SrBi2O6 in P-31m, Co substituting for Bi, 1 in 6; HSE06 hybrid DFT (remark: doubtful); substitution energy 1.53 eV
GaAl₃As₄ in Cm, neutral Al_As (site 1 of 8), 32-atom supercell, referenced to the pure elements; PET-OMat-S (machine-learned potential); formation energy E_f 3.29 eV
TaMo5 in P-3m1, (11-20) surface, 6.7 Å film; HSE06 hybrid DFT; calculated band gap E_g 0.00 eV
CoPt2Cu in I4/mmm; GGA-PBEsol; longitudinal sound velocity v_l (polycrystalline) 4.732 km/s; v_t (polycrystal) 2.406 km/s; Θ_D (elastic) 340.4 K
W₂MoReS₈ in Imm2, neutral Re_W, 24 atoms/cell; DFT-LDA (remark: doubtful: the cells may differ in a second way, such as a distortion that only some of them made, so their differences needn't come from the stated change); electronic DOS in a window of about ±0.4 eV centered on the Fermi energy 0.403 states/eV per atom
MgAgP (110) in F4̄3m, film 4.3 angstroms in thickness; GGA-PBEsol; ionization potential 3.97 eV
Sn₃Si₁₁ in I4̄m2, neutral Si_Sn (site 1 of 2), 28 atoms/cell; r2SCAN meta-GGA; mean outward NN displacement Δr around the defect -0.171 Å; largest host-atom relaxation distance 0.174 Å
Nb3Cr3C in Fd-3m, Mo substituting for Nb, 1 in 12; BEEF-vdW (remark: doubtful: it includes the strain energy of another functional's geometry); substitution energy 0.50 eV
CoCuSn₄ in P4/mmm, Ni_Cu, 1 out of 4; r2SCAN meta-GGA; substitution energy -0.72 eV
Fr₆H₂Br₃F in Cm; r2SCAN meta-GGA; cell volume per atom 41.9 Å3/atom
ZnB₄O₇ in Cmcm; DD-RSH-CAM; calculated largest energy gap near the Fermi level 9.966 eV; calculated ε(lowest unoccupied) − ε(highest occupied) 9.966 eV
CuSiO₃ in Pmma; r²SCAN+D3(BJ) (remark: not the ground state); calculated largest energy gap near the Fermi level 1.440 eV; calculated ε(lowest unoccupied) − ε(highest occupied) 1.378 eV [expt.: CuSiO3 (dehydrated dioptase, R-3): band gap = 3.52 eV (powder, 300 K, UV-VIS reflectance)]
tetragonal LiLuF₄; PET-MAD-S 1.6+D3(BJ) (machine-learned potential); formation enthalpy -4.06 eV per atom
Co2NiAl3 in P4/mmm, (110) surface, 8.0 Å film; EV93; electron work function 4.38 eV
Nb2MnSi2 in P4/mbm, (100) surface, 9.5 Å film; r2SCAN meta-GGA (remark: not the ground state); mean distance to the closest neighbouring atom 2.490 Å; slab thickness between the outermost nuclei 8.449 Å; shortest interatomic distance 2.371 Å
IrNi₂Pd₃ in Amm2; PBEsol+DMFT; calculated band gap E_g 0.00 eV
Cs2Na3LiAs2 in Pm, Pb substituting for Na (next to 3 As, 1 Li and 2 Na), 1 in 12; HISS (remark: doubtful: the moment doesn't fit the electron count, so bands are partly filled on this k-mesh); calculated largest energy gap near the Fermi level 0.808 eV; calculated ε(lowest unoccupied) − ε(highest occupied) 0.000 eV; net magnetic moment of the simulation cell (spin only) 0.750 Bohr magnetons; largest atomic spin magnetic moment 0.141 Bohr magnetons
LaRh₂Si₂N (100) in I4/mmm, film 8.0 angstroms in thickness; r2SCAN meta-GGA; surface energy 1.87 J m⁻²
MgSc₄Ag in P4/mmm; GGA-PBEsol; second-order elastic constant C33 71.06 GPa; second-order elastic constant C44 48.11 GPa; Poisson's ratio (Hill) 0.317; longitudinal sound velocity v_l (polycrystalline) 4.850 km/s; v_t (polycrystal) 2.510 km/s; Θ_D (elastic) 297.8 K
NiAs-type AlP, neutral P_Al, phosphorus-rich, 72 atoms/cell; WC (remark: doubtful: it includes the strain energy of another functional's geometry); formation energy E_f 0.49 eV
TiMnS4 in P2/m, sheet, 1 layer; HSE12s; calculated band gap E_g 0.00 eV
Ti2HfMoC4 in C2/m, (010) surface, 7.7 Å film; r²SCAN+SOC; electron work function 3.75 eV
CaO₄Cl₂ in Ccce, two-dimensional crystal, 1 monolayer; DFT-LDA; conduction-band effective mass 0.83 m₀
Y₂ScIrGa₃Ge₂ in Amm2; GGA-PBEsol; electronic DOS in a window of about ±0.4 eV centered on the Fermi energy 0.302 states/eV per atom; G_H 68.91 GPa; E_VRH 169.8 GPa; Poisson's ratio (Hill) 0.232; longitudinal sound velocity v_l (polycrystalline) 5.062 km/s; v_t (polycrystal) 2.989 km/s